- orthorhombic PtCuSbS$_{3}$ in P2$_{1}$2$_{1}$2$_{1}$: r2SCAN electronic permittivity by r2SCAN 18.17
- trigonal Al$_{2}$CaGe$_{2}$O$_{8}$ in P-3: HSE06, with r2SCAN's spin-orbit correction calculated band gap in the photodiode 5.67 eV
- Sr2W2N5 in Ima2: HSE06 volume 14.5 Å³ per atom
- tetragonal Ti$_{3}$Pd$_{4}$ intermetallic in I4/mmm, (001) slab: r2SCAN surface energy 1.66 J/m²
- monoclinic Ni$_{2}$Ge$_{3}$O$_{8}$ in C2/m: Boltzmann equation in r2SCAN+U (remark: without scattering by spins) ratio of the best direction's lattice thermal conductivity to the worst's at 300 K by the Boltzmann equation in r2SCAN+U 1.68, lattice thermal conductivity in its worst direction at 300 K by the Boltzmann equation in r2SCAN+U 13.66 W/(m K), mean lattice thermal conductivity at 300 K by the Boltzmann equation in r2SCAN+U 18.55 W/(m K), mean lattice thermal conductivity in r2SCAN+U at 300 K in grains of 50 nm 7.3 W/(m K)
- ZrO2 in Pca21: r2SCAN volume 11.4 Å³ per atom [experiment: volume 11.28 Å³/atom (diffraction)]
- tetragonal scandium molybdenum oxide Sc$_{2}$MoO$_{6}$ in P4$_{2}$/mnm: HSE06 calculated least direct gap 3.08 eV
- MnPdO4 in P21/c: HSE06 calculated band gap 1.52 eV
- tetragonal tungsten germanide W$_{5}$Ge$_{3}$ in I4/mcm, (001) slab: r2SCAN surface energy 0.94 J/m²
- hexagonal niobium chromium silicide NbCrSi in P-62m: r2SCAN volume 14.7 Å³ per atom
- TmIrSn in P-62m: r2SCAN shear modulus 49 GPa, Young's modulus 132 GPa
- LuZr2N3 in P-3m1: r2SCAN volume 12.4 Å³ per atom
- hexagonal potassium cobalt selenide K$_{6}$CoSe$_{4}$ in P6$_{3}$mc: r2SCAN net moment 0.00 μB per atom
- La2S3 in Pnma: derived from AMSET without the carriers' screening of phonons (r2SCAN's bands fitted to HSE06's, with spin-orbit coupling), and from the phonons' Boltzmann equation (r2SCAN+rVV10) peak figure of merit with holes at 900 K for the lattice scaled from 300 K 0.317
- tetragonal tantalum silicide Ta$_{3}$Si$_{2}$ in P4/mbm: r2SCAN density 12.74 g/cm³, energy above competing phases 44 meV/atom, cohesive energy 7.25 eV/atom, states at Fermi level 0.57 per eV per atom
- L21 AlHfNi$_{2}$: LDA bulk modulus 187 GPa
- inverse trirutile Cr2WO6 in P42/mnm: Boltzmann equation in r2SCAN+U share of the lattice thermal conductivity that is tunnelling between modes at 300 K by the Boltzmann equation in r2SCAN+U 1.00 %, mean width of the phonons, as a share of their frequency, at 300 K by the Boltzmann equation in r2SCAN+U 0.80 %
- orthorhombic yttrium tungstate: r2SCAN shear modulus 17 GPa, Young's modulus 44 GPa
- orthorhombic ordered BiTe$_{0.5}$S$_{2.5}$ in Cmcm, gap: own, wavelength: 365, period: 100, width: 30, height: 150: Meep, on r2SCAN+D4 wire-grid extinction ratio at 365 nm 29.1 dB, wire-grid transmittance at 365 nm 65 %
- orthorhombic CoLiSbO$_{4}$ in Imma: r2SCAN+U+rVV10 largest atomic moment 2.60 μB, magnetisation 0.00 T, lead of parallel spins over the best other order -5 meV per magnetic atom
- Zr3IrN in Cmcm: r2SCAN+rVV10 volume 16.8 Å³ per atom
- MgCdTe2 in P-4m2, temperature: 300: Boltzmann equation in PET-MAD, on a structure that the potential relaxed and DFT didn't mean lattice thermal conductivity at 300 K by the Boltzmann equation in a learned potential 6.05 W/(m K), lattice thermal conductivity in its best direction at 300 K by the Boltzmann equation in a learned potential 6.16 W/(m K), lattice thermal conductivity in its worst direction at 300 K by the Boltzmann equation in a learned potential 5.84 W/(m K), ratio of the best direction's lattice thermal conductivity to the worst's at 300 K by the Boltzmann equation in a learned potential 1.05, mean lattice thermal conductivity with one isotope of each element at 300 K by the Boltzmann equation in a learned potential 6.20 W/(m K), mean width of the phonons, as a share of their frequency, at 300 K by the Boltzmann equation in a learned potential 1.21 %
- Gd3AlO in Pm-3m: r2SCAN volume 21.9 Å³ per atom
- In2AsS in P4/mmm: r2SCAN phonon-limited resistivity at 300 K along the best direction in r2SCAN, with any correction for spin-orbit coupling 14.81 μΩ cm
- trigonal Ag$_{3}$In$_{2}$ intermetallic in P-3m1, (10-10) slab: r2SCAN work function 4.11 eV
- tetragonal cesium copper oxide CsCuO in I4/mmm, (001) slab: r2SCAN surface energy 0.26 J/m²
- cubic ordered CdTe$_{0.875}$Se$_{0.125}$ in F-43m: an independent-particle absorption spectrum (r2SCAN, shifted to HSE06's gap) calculated height of the onset of absorption above the band gap 0.03 eV
- orthorhombic potassium copper zirconium sulfide KCuZrS$_{3}$ in Cmcm, (010) slab: r2SCAN surface energy 0.33 J/m²
- KPd2In3 in P6/mmm: r2SCAN+rVV10 net moment 0.00 μB per atom
- tetragonal Zr$_{2}$GeAs$_{3}$ in P-4m2: r2SCAN, for the best-conducting or the mean polarisation (remark: above a zero of ε1 at 1.52 eV that is too damped to count) energy of the lowest plasmon for the best-conducting or the mean polarisation 18.52 eV
- Li4Sn3 in Immm, (110) surface: r2SCAN surface energy 0.46 J/m²
- Al2GeSe in I-42d, gap: HSE06, wavelength: 589, thickness: 500: an independent-particle absorption spectrum (r2SCAN+rVV10, shifted to HSE06's gap) calculated height of the onset of absorption above the band gap 0.65 eV, refractive index at 589 nm 3.44, birefringence at 589 nm 0.100